Within r²SCAN, Nb2ZrC3 in I4/mmm is found to have a bulk modulus K of 282 GPa.
Within PBEsol, Mo2MgC3 in P63/mmc is found to have a bulk modulus K of 244 GPa.
Within PBEsol, Hg4Lu3Dy in Im-3m is found to have a bulk modulus K of 80 GPa.
VNbO4 in C2/m was studied in r2SCAN+U, where its bulk modulus K equals 178 GPa.
Within PBEsol, Mo4Nb7Hf in P-3m1 is found to have a bulk modulus K of 203 GPa.
Within r2SCAN+rVV10, HfBeGe in P63/mmc is found to have a bulk modulus K of 148 GPa.
Measurements on As2Se3 (amorphous) find a bulk modulus of 14.038 GPa (298 K, isothermal, ultrasonic interferometry). Within r2SCAN+rVV10, As2Se3 in C2/m is found to have a bulk modulus K of 28 GPa.
SnRbCsSiTe4 in P21/c was studied in r2SCAN+rVV10, where its bulk modulus K equals 15 GPa.
Na3Li2Cu3Ti4O12 in Cmcm was studied in r2SCAN+U, where its bulk modulus K equals 110 GPa.
Within r2SCAN+rVV10, PdSiSe3 in C2/m is found to have a bulk modulus K of 26 GPa.
Sn2O9P2 in Pnma was studied in r²SCAN, where its bulk modulus K equals 84 GPa.
Within r²SCAN, Ca2Sc4SiS5 in P2/m is found to have a bulk modulus K of 83 GPa.
Nb2ZrSbTe6 in I4/mmm was studied in r2SCAN+rVV10, where its bulk modulus K equals 94 GPa.
Th6Y3N8 in P-31m was studied in r²SCAN, where its bulk modulus K equals 145 GPa.
Within r²SCAN, Cs6Sn2O7 in P21/c is found to have a bulk modulus K of 30 GPa.
Measurements on FeSi2 (Cmce) find a bulk modulus of 243.5 GPa. Within r²SCAN, orthorhombic iron disilicide is found to have a bulk modulus K of 197 GPa.
stannic selenide in R-3m was studied in r2SCAN+rVV10, where its bulk modulus K equals 32 GPa.
Within r²SCAN, NbRuN in P4/nmm is found to have a bulk modulus K of 299 GPa.
Sc7B8O3 in P-6m2 was studied in r²SCAN, where its bulk modulus K equals 191 GPa.
Within r2SCAN+U, tricalcium tungstate in Pc is found to have a bulk modulus K of 123 GPa.
OsRuRe14 in Amm2 was studied in r²SCAN, where its bulk modulus K equals 389 GPa.
copper tantalum telluride in Fmm2 was studied in r²SCAN, where its bulk modulus K equals 36 GPa.
Within r2SCAN+U, Ti5Pb5O14 in P1 is found to have a bulk modulus K of 59 GPa.
Within r²SCAN, HfBaN2 in P4/nmm is found to have a bulk modulus K of 112 GPa.
BeGeN2 in Pmc21 was studied in r2SCAN+rVV10, where its bulk modulus K equals 215 GPa.
Ga2LiAsS2 in I-4m2 was studied in r²SCAN, where its bulk modulus K equals 54 GPa.
Experiment gives CuAl2 (I4/mcm) a bulk modulus of 117 GPa (powder, equation of state fit). theta-copper dialuminide in I4/mcm was studied in r2SCAN+rVV10, where its bulk modulus K equals 117 GPa.
Within r2SCAN+rVV10, Cs5As6F in P-6m2 is found to have a bulk modulus K of 15 GPa.
Within r²SCAN, TlNi2Fe6LaSb24 in R-3 is found to have a bulk modulus K of 92 GPa.
Within r2SCAN+rVV10, WHfSrKO6 in F-43m is found to have a bulk modulus K of 197 GPa.
Within r²SCAN, ThCr2Si2-type Co2RbSe2 is found to have a bulk modulus K of 41 GPa.
Within r²SCAN, Na2MgCdP2 in P3m1 is found to have a bulk modulus K of 50 GPa.